Volume, by material and method

Ru(CO)3(BF4)2·3H2O (R-3): calculated: r²SCAN+rVV10 10.37 Å³/atom | expt.: 11.03 Å³/atom (diffraction)
Sb2N5F11 (C2/c): calculated: r²SCAN+rVV10 14.01 Å³/atom | expt.: 15.47 Å³/atom (diffraction)
Cs2PdI2Br4 (I4/mmm): calculated: DFT-LDA 31.97 Å³/atom; r²SCAN+rVV10 34.95 Å³/atom; TPSS 38.19 Å³/atom; r2SCAN meta-GGA 36.77 Å³/atom; the RPA on the volume (on PBEsol's orbitals) 35.81 Å³/atom; rev-vdW-DF2 35.7 Å³/atom; PET-MAD-S 1.6 (machine-learned potential) 36.78 Å³/atom; DFT (PBEsol) 34.3 Å³/atom | expt.: 36.38 Å³/atom (diffraction)
RbNb2PSe10 (Pc): calculated: HSEsol 27.16 Å³/atom; r²SCAN+rVV10 26.8 Å³/atom | expt.: 26.83 Å³/atom (293 K, diffraction)
PdAsS (P213): calculated: DFT (PBE) 18.2 Å³/atom; r2SCAN meta-GGA 17.93 Å³/atom; DFT-LDA 16.96 Å³/atom; DFT (PBEsol) 17.34 Å³/atom; r²SCAN+rVV10 17.7 Å³/atom; MACE-MPA-0 (machine-learned potential) 17.99 Å³/atom; PET-OMAD-S (machine-learned potential) 17.39 Å³/atom | expt.: 17.56 Å³/atom (diffraction)
KEuW2O8 (C2/c): calculated: r2SCAN meta-GGA 13.55 Å³/atom | expt.: 13.38 Å³/atom (diffraction)
NaCdIn2(PO4)3 (C2/c): calculated: r²SCAN+rVV10 12.65 Å³/atom; r2SCAN meta-GGA 12.82 Å³/atom | expt.: 12.70 Å³/atom (diffraction)
Sr2P2S6·10H2O (P-1): calculated: r²SCAN+rVV10 11.52 Å³/atom | expt.: 11.92 Å³/atom (223 K, diffraction)
Sm2MnTiO6 (P21/c): calculated: HSE06 hybrid DFT 12.09 Å³/atom; r²SCAN+U+rVV10 12.05 Å³/atom; PBE+U 12.47 Å³/atom; r²SCAN+U 12.17 Å³/atom; r2SCAN meta-GGA 12.1 Å³/atom | expt.: 12.14 Å³/atom (diffraction)
RbEuPO4 (Pnma): calculated: r2SCAN meta-GGA 14.67 Å³/atom | expt.: 14.75 Å³/atom (diffraction)
C3H7NO5 (P21/c): calculated: r²SCAN+rVV10 8.12 Å³/atom | expt.: 8.75 Å³/atom (295 K, diffraction)
BaV10O15 (Cmce): calculated: r²SCAN+U 10.81 Å³/atom | expt.: 10.47 Å³/atom (diffraction)